In experiments on MoB (I41/amd), the formation enthalpy is -103.9 kJ/mol (powder, 298 K). DFT (r2SCAN) gives tetragonal molybdenum monoboride a ΔEf of -0.5 eV per atom.

DFT (r2SCAN) gives CdGeN2 (Pna21) a D_calc of 6.74 g/cm^3 and an atomization energy per atom of 3.74 eV per atom.

DFT (r2SCAN) predicts that hexagonal Cs₃Mo₁₅Te₁₇ (P6₃/m, hexagonal) has an atomic volume of 29 Å3/atom.

DFT (r2SCAN) predicts that the (102) surface of Zn3BeSe4 (I-42m) has a r2SCAN molecular adsorption energy of H₂ of -0.06 eV.

Experiment gives CuInTe2 (I-42d) a formation enthalpy of -107.1 kJ/mol. r²SCAN+rVV10 predicts that chalcopyrite copper indium telluride (spin-paired calculation) has a ΔEf of -0.3 eV per atom.

r²SCAN+rVV10 gives a (111) slab of orthorhombic scandium monogermanide (Cmcm, orthorhombic) a specific surface energy of 1.3 J m⁻².

r²SCAN+rVV10 gives triclinic Ti₄GeSi₇ (P-1, triclinic) a compression modulus of 135 GPa.

r²SCAN with independent particles and HSE06's gap, at long wavelengths predicts that tetragonal Al₂MoO₆ (P4₂/mnm, tetragonal) (gap: HSE06, wavelength: 589, thickness: 500) has a zero-frequency IPA refractive index n(0) of 2.31 and a long-wavelength birefringence in the independent-particle approximation of 0.142.